Compound; Symmetry; Theory; Result; measured
SrCaGe; Pnma; r2SCAN with independent particles and HSE06's gap, at long wavelengths; "long-wave birefringence by independent particles 0.029; long-wave refractive index by independent particles 3.55"; -
Mg₃Ru₂O₉; P-1; r2SCAN with independent particles and HSE06's gap, at long wavelengths; "long-wave birefringence by independent particles 0.403; long-wave refractive index by independent particles 2.52"; -
Ca₅Ga₂As₆; Pbam; r2SCAN with independent particles and HSE06's gap, at long wavelengths; "long-wave birefringence by independent particles 0.286; long-wave refractive index by independent particles 3.20"; -
In₆IrO₁₂; R-3; an independent-particle absorption spectrum (r2SCAN, shifted to HSE06's gap); "long-wave birefringence by independent particles 0.139; long-wave refractive index by independent particles 2.40; electronic permittivity by independent particles 5.76; limiting solar efficiency of a film 100 nm thick 15.8 %; calculated height of the onset of absorption above the band gap 0.07 eV"; -
KGdCuO₃; C2/m; r2SCAN+U with independent particles and r2SCAN+U's gap, at long wavelengths; "long-wave birefringence by independent particles 0.562; long-wave refractive index by independent particles 2.23"; -
Sr₂Ti₆O₁₃; C2/m; r2SCAN+U with independent particles and r2SCAN+U's gap, at long wavelengths; "long-wave birefringence by independent particles 0.669; long-wave refractive index by independent particles 2.73"; -
Cs₂KMoBr₆; Fm-3m; r2SCAN+U+rVV10 with independent particles and r2SCAN+U+rVV10's gap, at long wavelengths; "long-wave birefringence by independent particles 0.000; long-wave refractive index by independent particles 1.84"; -
Ag2HgSiSe2S2; Pmn21; r2SCAN+rVV10 with independent particles and HSE06's gap, at long wavelengths; "long-wave birefringence by independent particles 0.195; long-wave refractive index by independent particles 2.66"; -
Ba2Sr2CaTi5O15; Amm2; r2SCAN with independent particles and HSE06's gap, at long wavelengths; "long-wave birefringence by independent particles 0.046; long-wave refractive index by independent particles 2.19"; -
orthorhombic cadmium diphosphide; -; r2SCAN with independent particles and HSE06's gap, at long wavelengths; "long-wave birefringence by independent particles 0.085; long-wave refractive index by independent particles 2.89"; CdP2 (P43212): refractive index = 3.281 (single crystal, at 632.8 nm, along c, 293 K)
RbInTe2; I4/mcm; an independent-particle absorption spectrum (r2SCAN+rVV10, shifted to HSE06's gap); "long-wave birefringence by independent particles 0.271; spread of the onset of absorption between polarisations 0.13 eV; long-wave refractive index by independent particles 2.56; electronic permittivity by independent particles 6.57; limiting solar efficiency of a film 50 nm thick 4.2 %; calculated height of the onset of absorption above the band gap 0.77 eV"; -
defect chalcopyrite zinc thiogallate; -; r2SCAN with independent particles and HSE06's gap, at long wavelengths; "long-wave birefringence by independent particles 0.001; long-wave refractive index by independent particles 2.36"; -